DFT results

ordered W1.5Mo0.5AlC (space group P3m1) by PET-OMAD-S (machine-learned potential) → min. optical phonon freq. at Γ (imag. as negative) 57.84 1/cm
Hg2ZnSeTe2 (space group I-4m2) by GGA-PBEsol → formation energy from the elements -0.24 eV/atom
BaPtAs2 (space group Cmcm) by r²SCAN → ρ 8.518 g/cm³, average nearest-neighbor distance 2.768 Å, unit-cell edge length a 4.691 Å, b 17.18 Å, cell length c 4.667 Å, avg. NN distance at the Pt site (5 neighbors) 2.567 Å [experimental value: a = 4.66, b = 17.119, c = 4.608 Å (X-ray diffraction, on the paper's own axes)]
AuGaSnS4 (space group I-4) by r²SCAN+SOC → harmonic average of the effective mass of holes over crystal directions 0.534 m_e
FeRhSi2 (space group P4/mmm), on the lattice of FeCoSi2 by HSE → min. optical phonon freq. at Γ (imag. as negative) 166.0 1/cm
Ag2HgGeSSe3 (space group Cm), (001) plane strained biaxially by +1% by r²SCAN (remark: without LO-TO splitting) → highest Γ-point phonon frequency 353 1/cm
LaPdSi (space group I4_1md), +1.5% [110] uniaxial strain by HSE → volume 22.4 A^3/atom
Co3Al (space group Fm-3m) by HSE (remark: doubtful: the run may have ended in a false, metastable or unconverged electronic or spin state; without LO-TO splitting) → highest Γ-point phonon frequency 340 1/cm
InGa5As3Sb3 (space group P3m1), +2.4% biaxial strain in (0001), no Poisson relaxation by GGA-PBEsol (remark: without LO-TO splitting) → highest Γ-point phonon frequency 242 1/cm
BiSeBr (space group P6_3mc), +2.25% biaxial strain in (0001), no Poisson relaxation by rVV10 → E_strained − E_unstrained 7.333 meV/atom, average in-plane stress (tensile positive) 1.546 GPa
CdAg (space group P4/nmm), constrained to the AuAg lattice by DFT-LDA → density of states N(E) averaged over approximately EF ± 0.2 eV 0.251 states/eV per atom, mean Fermi speed 12.35 10⁵ m/s
LiNbO3-type ZnGeO3, -2% [11-20] uniaxial strain by GGA-PBEsol → E_strained − E_unstrained 3.690 meV/atom, uniaxial tensile stress (negative in compression) -6.143 GPa